[DFT (LDA)] copper germanium sulphide (No. 36) (remark: doubtful: it includes the strain energy of another functional's geometry): E_form = -0.39 eV/atom; vs experiment: Cu2GeS3 (Cc): formation enthalpy -213.7 kJ/mol, or -0.3691 eV/atom (298 K, EMF with Cu4RbCl3I2 solid electrolyte)
[MACE-MPA-0 (machine-learned potential)] Mg2CdZn3S6 (P3m1): volume = 17.7 Å³/atom